Computed values

Formula  Symmetry  Theory  Remark  Formation energy per atom [eV per atom]  experimental value
MoRh3Ga2  P4/mmm, No. 123  MS2  doubtful: it includes the strain energy of another functional's geometry  -0.6  -
Ta3VW4  P4/mmm, No. 123  DFT (PBEsol)  -  -0.1  -
ordered SrZn0.5Cd1.5AlSi  C2, No. 5  optB88-vdW  doubtful: it includes the strain energy of another functional's geometry  -0.3  -
RbNa2TeF  P4/mmm, No. 123  r2SCAN meta-GGA  -  -1.8  -
Ga2AlPAs2  P3m1  r2SCAN meta-GGA  -  -0.5  -
Mg3Hf5ZrN3  Cm, No. 8  PET-OMAD-S (machine-learned potential)  -  -1.0  -
Cu3AsSe4  I-42m  HSE06 hybrid DFT  -  -0.2  formation enthalpy = -146.3 kJ/mol, or -0.1895 eV/atom (powder, 298 K, EMF)
La3Tl3Se2STe3  Cm  r2SCAN meta-GGA  -  -1.5  -
Rb2TlCO3F  P21/m, No. 11  SevenNet-0 (machine-learned potential)  -  -1.8  -
Si2Ge3C  Imm2, No. 44  SevenNet-l3i5 (machine-learned potential)  doubtful: it relaxed to a cell whose proportions differ from the given one's by over 8%  0.3  -
ordered Sn0.9Si0.1  R3m, No. 160  MS-B86bl  doubtful: it includes the strain energy of another functional's geometry  0.1  -
Ta4CoSi  I422, No. 97  DFT (PBEsol)  -  -0.5  -
In4NAs2Sb  I-4, No. 82  HSE06 hybrid DFT  -  -0.1  -
MgRu2Ge2  I4/mmm, No. 139  DFT-LDA  -  -0.2  -
B5AlN4As2  P3m1, No. 156  HSE06 hybrid DFT  -  -0.2  -
Ti6Ni4InGa  I4/mmm  SCAN  doubtful: it includes the strain energy of another functional's geometry  -0.4  -